## Ge2Sb2Se5 (space group No. 8)
LDA results
cell volume per atom: 25 A^3/atom

## Bi2FeGaO6 (space group R3)
MACE-MPA-0 (machine-learned potential) results
cell volume per atom: 13 A^3/atom

## cubic BaTiO3 (space group Pm-3m), +2% uniaxial strain along [001]
rigid-ion Morse (force field) results
cell volume per atom: 13 A^3/atom
measured: unstrained BaTiO3 (Pm-3m): volume 13.61 Å³/atom (diffraction)

## W2S3Se (space group No. 187), ordering with P-6m2 symmetry, 15% of pairs unlike
r2SCAN+D3(BJ) results
cell volume per atom: 19 A^3/atom

## CdZn2S2Te (space group No. 156), biaxially strained by +0.5% in the (11-20) plane
PBEsol results
cell volume per atom: 24 A^3/atom

## InAlSn4C2 (space group No. 187)
PBEsol results
cell volume per atom: 19 A^3/atom

## Cu2Co3Ni3 (space group No. 166)
EAM (force field) results
cell volume per atom: 11 A^3/atom

## TiMoC (space group P3m1)
MACE-MPA-0 (machine-learned potential) results
cell volume per atom: 12 A^3/atom

## Y3AlO6 (space group No. 146)
CHGNet 0.3.0 (machine-learned potential) results
cell volume per atom: 13 A^3/atom

## ZrVTa2Si2 (space group No. 38), at a pressure of 6 GPa
LDA results
cell volume per atom: 15 A^3/atom

## BiSb3Se2Te4 (space group No. 160), biaxially strained by +1% in the (0001) plane
PET-MAD-S 1.6+D3(BJ) (machine-learned potential) results
cell volume per atom: 32 A^3/atom

## Ba2InNbO6 (space group No. 123)
PBE results
cell volume per atom: 15 A^3/atom

## Ba2TiSnO6 (space group No. 123), biaxially strained by -2.25% in the (001) plane
PBEsol results
cell volume per atom: 13 A^3/atom

## Cr2SeTe (space group No. 31), +1.6% [100] uniaxial strain
MACE-MPA-0 (machine-learned potential) results
remark: doubtful
cell volume per atom: 22 A^3/atom

## ZrTiSi2 (space group No. 26), +1% [001] uniaxial strain
r²SCAN results
cell volume per atom: 16 A^3/atom

## SrMn2As2 (space group No. 164), biaxially strained by -0.8% in the (0001) plane
PBE results
cell volume per atom: 22 A^3/atom

## CrMoC2 (space group No. 25)
PBEsol results
cell volume per atom: 9 A^3/atom

## Y3TlZnP4 (space group No. 215), at a pressure of 3 GPa
LDA results
cell volume per atom: 27 A^3/atom

## NbWO4 (space group No. 65), -2.4% [100] uniaxial strain
PBE results
cell volume per atom: 11 A^3/atom

## In7P2As5 (space group R3m)
PBEsol results
cell volume per atom: 27 A^3/atom

## Sn5S2Se2Te (space group Imm2), -0.75% biaxial strain in the (010) plane
LDA results
cell volume per atom: 25 A^3/atom

## PtAgSn2 (space group P-3m1)
PET-OMat-S (machine-learned potential) results
cell volume per atom: 23 A^3/atom

## W2Ag (space group Fmmm), +1.5% uniaxial strain along [100]
PBE results
cell volume per atom: 17 A^3/atom

## InBN2 (space group R3m)
r²SCAN results
cell volume per atom: 11 A^3/atom

## GaAlNSb (space group P-6m2)
RPBE results
cell volume per atom: 22 A^3/atom

## YSc2N3 (space group C2/m), +1.5% biaxial strain in the (001) plane
MACE-MPA-0+D3(BJ) (machine-learned potential) results
cell volume per atom: 13 A^3/atom

## VCoB3 (space group Cmcm)
PBE results
cell volume per atom: 8 A^3/atom
measured: volume 7.95 Å³/atom (diffraction)

## SiSn (space group No. 225)
revPBE results
cell volume per atom: 23 A^3/atom

## CuAu-ordered GaAlN2 (space group P-4m2), -3% uniaxial strain along [001]
PBEsol results
cell volume per atom: 11 A^3/atom

## Li2BaTa2O7 (space group No. 139)
r²SCAN results
cell volume per atom: 12 A^3/atom

## rock-salt BaTe
r²SCAN results
cell volume per atom: 44 A^3/atom
measured: volume 42.62 Å³/atom (diffraction)

## CsCl-type MgLi
PET-OMAD-S (machine-learned potential) results
cell volume per atom: 20 A^3/atom